Simulation summary

Crystal, Space group, Case, Method, Electron affinity χ [eV], expt.
YSc2In2N5, #44, "(010) surface plane, 9.2 Å film", DFT-PBE, 2.69, -
karrooite (MgTi2O5), Cmcm, "(001) surface, 10.1 Å film", DFT-PBE, 3.91, -
WSSe, #44, "nanosheet, 1 layer", PBE+D3(BJ), 3.62, -
monoclinic gallia, -, "(100) surface plane, 11.9 Å film", DFT-PBEsol, 4.88, "electron affinity 4 eV (single crystal, (100) face, photoemission spectroscopy)"